First-principles data

fluorite-type PtSn2 [Fm-3m, #225]
functional: r²SCAN
bulk modulus: 105 GPa

BiSbAs2O8 [Pm, #6]
functional: rVV10
ΔH_f: -1.37 eV/atom

CsAlO2 [Fd-3m]
functional: LAK
volume per atom: 17.0 Å³/atom
observed: volume 16.60 Å³/atom (diffraction)

SiTe2 [I-42d, #122]
functional: revPBE
volume per atom: 37.7 Å³/atom